DFT results

Compound; Space group; System; Functional; Remark; Result; measured
YSc4InN6; P3m1; -; optB88-vdW; -; electron band mass 0.35 m0; -
Hg4Se3S; Cm; -; PET-MAD-S 1.6+D3(BJ) (machine-learned potential); -; "polycrystalline shear modulus in the Voigt-Reuss-Hill approximation 10.37 GPa; Young's modulus (Voigt–Reuss–Hill average) 26.96 GPa; max. Γ phonon freq. (computed cell) 326.5 1/cm; total energy with respect to the Pm-ordered phase 0.227 meV per atom; ν_VRH 0.299"; -
magnesium metagermanate; Pbca; -2.25% biaxial strain in the (001) plane, other dimensions held; DFT (PBEsol); -; "direction-averaged hole mass m_h (harmonic mean) 5.775 m0; elastic strain energy 10.47 meV per atom; mean in-plane stress (negative in compression) -6.918 GPa"; -
SnGe2O4; Pmc21; -; MVS; -; calculated minimum direct band gap 1.812 eV; -
Sc5CoGa4; P4/mmm; -; PBEsol+SOC; -; calculated E_g 0.00 eV; -
TaNbV2C3; R3m; -; r2SCAN+SOC; doubtful: it includes the strain energy of another functional's geometry; E_f -0.59 eV atom⁻¹; -
CsCl-type iron monosilicide; -; -; DFT (PBEsol); -; E_f -0.64 eV atom⁻¹; FeSi (P213): formation enthalpy = -80.39 kJ/mol, or -0.4166 eV/atom (298 K, calorimetry by Körber and Oelsen)
WMoO6; P4/mmm; -; SevenNet-l3i5 (machine-learned potential); -; atomic volume 14.3 A^3/atom; -